DFT results

| Compound | Space group | Case | Method | Remark | Calculated smallest direct gap [eV] | experiment |
|---|---|---|---|---|---|---|
| NaBiSSe | Pmn21 | (100) surface, 6.3 Å film | PBE0@PBE | - | 2.682 | - |
| K4ZnAs2 | R-3m | - | PBE0@PBE | - | 2.156 | - |
| InAlN<sub>2</sub> (indium aluminum nitride) | I-42d | (1 1 0) slab, 6.7 Å film | DFT (PBE) | - | 1.240 | Al0.5In0.5N (alloy, wurtzite, P63mc): optical gap = 2.56 eV (film, sputtered on sapphire, degenerate n-type 10^20-10^21 cm-3, Burstein-Moss shifted) |
| SnSi<sub>3</sub>C<sub>4</sub> | P3m1 | - | DFT (PBEsol) | - | 2.478 | - |
| B1 PbS | - | (0 0 1) slab, 18.0 Å film | hybrid DFT (HSE06) | - | 1.674 | bulk PbS (rocksalt, Fm-3m): smallest direct gap = 0.41 eV (300 K, direct) |
| BiSbSe2I2 | P21/m | sheet, 1 layer | HSEsol | - | 1.954 | - |
| wurtzite AlAs | P6<sub>3</sub>mc | (11-20) slab, 16.2 Å film | MS2 | - | 1.980 | bulk AlAs (phase not stated): smallest direct gap = 3.13 eV (4 K) |
| InAlP<sub>2</sub> (indium aluminum phosphide) | Pmc2<sub>1</sub> | (0 1 0) slab, 13.8 Å film | HSE06@PBE | doubtful: the step to a band edge, which was taken from another method's bands, may not hold here | 2.469 | Al0.5In0.5P (alloy, F-43m): smallest direct gap = 2.69 eV (film, 5 K) |